Computed values

YCuOSe [P4/nmm]
functional: HSE06
calculated lowest direct bandgap: 2.43 eV
measured: optical gap 2.58 eV (polycrystal, bulk)

CsCaAs [P4/nmm]
functional: HSE06
calculated lowest direct bandgap: 2.52 eV

K4AsI [I41/amd]
functional: HSE06
calculated lowest direct bandgap: 0.90 eV

RbLiZn3O4 [Cm]
functional: r²SCANh
calculated lowest direct bandgap: 3.17 eV
density ρ: 5.19 g cm⁻³
energy above the convex hull of competing phases: 7 meV/atom

monoclinic CsSnCl3 [P21/c]
functional: r2SCAN
calculated lowest direct bandgap: 3.39 eV
measured: optical gap 3.33 eV (at room temperature, by UV-visible absorption spectroscopy, on a powder)

LiLuTe2 [R-3m]
functional: HSE06
calculated lowest direct bandgap: 3.16 eV

TlAlGeO4 [P31c]
functional: HSE06
calculated lowest direct bandgap: 5.35 eV
calculated SOC-corrected band gap: 5.10 eV
density ρ: 5.41 g cm⁻³
energy above the convex hull of competing phases: -8 meV/atom

RbY2SbSe5 [Pm]
functional: HSE06
calculated lowest direct bandgap: 1.93 eV

Ce3Sc4O12 [R3]
functional: HSE06
calculated lowest direct bandgap: 3.88 eV

Cs2CdCl4 [C2/m]
functional: PBE
calculated lowest direct bandgap: 4.07 eV

Be2ReO5F [P-1]
functional: r²SCAN+rVV10
calculated lowest direct bandgap: 4.16 eV

perovskite TmCrO3
functional: r2SCAN
remark: 4f levels left out
calculated lowest direct bandgap: 2.60 eV
measured: band gap 3.29 eV (powder, UV-Vis diffuse reflectance)